Computed values

r2SCAN+rVV10 shifted to the HSE06 gap predicts that C$_{14}$H$_{26}$Cu$_2$N$_4$O$_{10}$ (P$\bar{1}$, triclinic) has a long-wavelength refractive index of 1.63, a high-frequency relative permittivity of 2.64, an index of refraction n for 589 nm light of 1.65, a long-wavelength refractive-index anisotropy of 0.152, an optical anisotropy Δn (589 nm) of 0.167 and an Abbe number of 39.
r2SCAN shifted to the HSE06 gap gives potassium formate (Cmcm, orthorhombic) a long-wavelength refractive index of 1.50, a high-frequency relative permittivity of 2.26, an index of refraction n for 589 nm light of 1.52, a long-wavelength refractive-index anisotropy of 0.209, an optical anisotropy Δn (589 nm) of 0.221 and an Abbe number of 62.
r2SCAN+U shifted to the HSE06 gap predicts that LuUF6 (Fm-3m) has a long-wavelength refractive index of 1.44, a high-frequency relative permittivity of 2.07, an index of refraction n for 589 nm light of 1.46, a direct absorption onset at α = 1 μm⁻¹ of 3.60 eV, a theoretical optical absorption onset relative to E$_g$ of 1.42 eV and a direct absorption onset at α = 10 μm⁻¹ of 4.00 eV.
r2SCAN shifted to the HSE06 gap predicts that gadolinium oxyorthosilicate (P2$_1$/c, monoclinic) has a long-wavelength refractive index of 1.84, a high-frequency relative permittivity of 3.39, an index of refraction n for 589 nm light of 1.86, a long-wavelength refractive-index anisotropy of 0.029, an optical anisotropy Δn (589 nm) of 0.030 and an Abbe number of 61. Experiment gives Gd2SiO5 (P21/c) a refractive index of 1.85 (298 K, Ce-activated).
r2SCAN shifted to the HSE06 gap gives Ir6 La4 O19 (I23, cubic) a long-wavelength refractive index of 3.61, a high-frequency relative permittivity of 13.0, an index of refraction n for 589 nm light of 1.81, a direct absorption onset at α = 1 μm⁻¹ of 0.74 eV, a theoretical optical absorption onset relative to E$_g$ of 0.00 eV and a direct absorption onset at α = 10 μm⁻¹ of 0.78 eV.
r2SCAN shifted to the HSE06 gap predicts that TlCdHfF7 (Cmcm) has a long-wavelength refractive index of 1.62, a high-frequency relative permittivity of 2.61, an index of refraction n for 589 nm light of 1.63, a long-wavelength refractive-index anisotropy of 0.008, an optical anisotropy Δn (589 nm) of 0.010 and an Abbe number of 51.
r2SCAN shifted to the HSE06 gap predicts that neighborite (sodium magnesium fluoride) has a long-wavelength refractive index of 1.36, a high-frequency relative permittivity of 1.84, an index of refraction n for 589 nm light of 1.36, a long-wavelength refractive-index anisotropy of 0.001, an optical anisotropy Δn (589 nm) of 0.001 and an Abbe number of 120. As measured, it has a refractive index of 1.364 (at 589 nm, 298 K, mean refractive index in sodium light) and a size of the birefringence of 0.003 (neighborite, at 589 nm).
r2SCAN+rVV10 shifted to the HSE06 gap gives Nb3SI6Br (P3m1) a long-wavelength refractive index of 2.93, a high-frequency relative permittivity of 8.57, an index of refraction n for 589 nm light of 2.85, a long-wavelength refractive-index anisotropy of 0.374, an optical anisotropy Δn (589 nm) of 0.741 and a direct absorption onset at α = 1 μm⁻¹ of 1.32 eV.
r2SCAN+rVV10 shifted to the HSE06 gap gives C24H28Nd2O26 (P-1) a long-wavelength refractive index of 1.76, a high-frequency relative permittivity of 3.10, an index of refraction n for 589 nm light of 1.84, a long-wavelength refractive-index anisotropy of 0.357, an optical anisotropy Δn (589 nm) of 0.458 and an Abbe number of 9.3.
r2SCAN shifted to the HSE06 gap predicts that calcium orthogermanate (Fddd, orthorhombic) has a long-wavelength refractive index of 1.74, a high-frequency relative permittivity of 3.02, an index of refraction n for 589 nm light of 1.76, a long-wavelength refractive-index anisotropy of 0.016, an optical anisotropy Δn (589 nm) of 0.017 and an Abbe number of 49.
r2SCAN shifted to the HSE06 gap gives AgSiF5 (C2/c) a long-wavelength refractive index of 1.46, a high-frequency relative permittivity of 2.12, an index of refraction n for 589 nm light of 1.46, a long-wavelength refractive-index anisotropy of 0.018, an optical anisotropy Δn (589 nm) of 0.019 and an Abbe number of 91.
r2SCAN shifted to the HSE06 gap gives Cd1 S4 Zn3 (P$\bar{4}$3m, cubic) a long-wavelength refractive index of 2.29, a high-frequency relative permittivity of 5.24, an index of refraction n for 589 nm light of 2.39, an Abbe number of 15, a direct absorption onset at α = 1 μm⁻¹ of 2.96 eV and a theoretical optical absorption onset relative to E$_g$ of 0.02 eV.
r2SCAN shifted to the HSE06 gap predicts that Ag2 Ba1 Eu1 F2 Te2 (P4mm, tetragonal) has a long-wavelength refractive index of 2.35, a high-frequency relative permittivity of 5.52, an index of refraction n for 589 nm light of 2.50, a long-wavelength refractive-index anisotropy of 0.015, an optical anisotropy Δn (589 nm) of 0.027 and a direct absorption onset at α = 1 μm⁻¹ of 2.70 eV.
r2SCAN+rVV10 shifted to the HSE06 gap gives Ag1 Cl5 Cs1 Pu1 (C2/c, monoclinic) a long-wavelength refractive index of 1.68, a high-frequency relative permittivity of 2.84, an index of refraction n for 589 nm light of 1.71, a long-wavelength refractive-index anisotropy of 0.030, an optical anisotropy Δn (589 nm) of 0.031 and an Abbe number of 40.
r2SCAN shifted to the HSE06 gap gives Am$_3$CmZr$_4$O$_{14}$ (R$\bar{3}$m, rhombohedral) a long-wavelength refractive index of 2.06, a high-frequency relative permittivity of 4.23, an index of refraction n for 589 nm light of 2.11, a long-wavelength refractive-index anisotropy of 0.040, an optical anisotropy Δn (589 nm) of 0.059 and an Abbe number of 25.
r2SCAN shifted to the HSE06 gap predicts that Ca4 F10 Li1 (C2/m, monoclinic) has a long-wavelength refractive index of 1.50, a high-frequency relative permittivity of 2.25, an index of refraction n for 589 nm light of 1.52, a long-wavelength refractive-index anisotropy of 0.163, an optical anisotropy Δn (589 nm) of 0.204 and an Abbe number of 26.